{"compound": "layered LiNiO₂", "space_group": "R3̄m", "system": "-1.5% biaxial strain in the (0001) plane", "method": "PBE", "atomic volume [Å³/atom]": 8.4}
{"compound": "NbWTi₂O₈", "space_group": "Imm2", "system": "+1% uniaxial strain along [010]", "method": "PBE", "longest Ti bond length in the first coordination shell [angstrom]": 2.064, "average strain perpendicular to the loading direction [%]": -0.191}
{"compound": "CrFeCl4", "space_group": "Cm", "method": "LDA", "electronic density of states near the Fermi level (within about 0.2 eV) [states/eV per atom]": 0.676, "DOS spin polarization near EF [%]": -43.19, "largest on-site spin moment [μB]": 3.412}
{"compound": "GaSn₂", "space_group": "Fm3̄m", "method": "MACE-MPA-0 (machine-learned potential)", "atomic volume [Å³/atom]": 27.8}
{"compound": "Li₄NaF₅", "space_group": "I4/mmm", "method": "HSE06", "calculated E_gap [eV]": 10.24}
{"compound": "ZnSiN₂", "space_group": "R3m", "method": "PBE", "remark": "without LO-TO splitting", "highest-frequency Γ mode without LO–TO splitting [cm^-1]": 985}
{"compound": "Ga₂ScAlO₆", "space_group": "R3", "system": "R3 order with 100% unlike pairs", "method": "SevenNet-0 (machine-learned potential)", "ΔE relative to the R3 ordered structure (75% unlike pairs) [meV per atom]": 0.279}
{"compound": "BiSbTe₃", "space_group": "Cm", "method": "PBE+D3(BJ)", "ΔEf [eV/atom]": -0.12}
{"compound": "Sn₂Ge₂SSe₃", "space_group": "Pm", "method": "LDA", "lowest zone-center optical phonon frequency (negative if imaginary) [cm^-1]": 36.93}
{"compound": "α-quartz GeO₂", "experimental value": "C11 68.1 GPa (single crystal, Brillouin scattering), C12 25.1 GPa (single crystal, Brillouin scattering), C13 32 GPa (single crystal, Brillouin scattering), C33 118.8 GPa (single crystal, Brillouin scattering); GeO2 (amorphous): Young's modulus 43.1 GPa; GeO2 (tetragonal, P42/mnm): shear modulus 150 GPa", "method": "rigid-ion Morse (force field)", "G_VRH [GPa]": 21.46, "VRH-averaged elastic modulus E [GPa]": 37.60, "c11 [GPa]": 49.76, "c12 [GPa]": -10.90, "c13 [GPa]": -6.00, "c33 [GPa]": 37.13}
{"compound": "LiLu₄AlSe₈", "space_group": "F4̄3m", "system": "+1.2% biaxial strain in the (110) plane", "method": "PBEsol", "density ρ [g/cm^3]": 6.348, "mean NN distance [angstrom]": 2.553, "shortest Lu nearest-neighbour distance [angstrom]": 2.708, "longest Lu bond length in the first coordination shell [angstrom]": 2.875, "relative change in the (110) interplanar spacing [%]": -1.058}
{"compound": "Ta3NbN4O4", "space_group": "Cm", "system": "+1% biaxial strain in the (001) plane", "method": "vdW-DF-C09", "atomic volume [Å³/atom]": 13.6}
{"compound": "HfZrTi₄N₆", "space_group": "C2/m", "method": "PBEsol", "electronic density of states near the Fermi level (within about 0.4 eV) [states/eV per atom]": 0.399}
{"compound": "CaMgZr₂P₄", "space_group": "P4/mmm", "method": "WC", "calculated E_gap [eV]": 0.00}
{"compound": "La₂NiMnS₆", "space_group": "Fm3̄m", "system": "at 2.5 GPa", "method": "PBE", "electronic density of states near the Fermi level (within about 0.2 eV) [states/eV per atom]": 0.327, "DOS spin polarization near EF [%]": -14.48, "largest on-site spin moment [μB]": 3.143}
{"compound": "Bi2S3", "space_group": "R-3m", "experimental value": "Bi2S3 (Pnma): smallest direct gap 1.7 eV (electrodeposited film)", "method": "LAK", "calculated lowest direct bandgap [eV]": 1.158}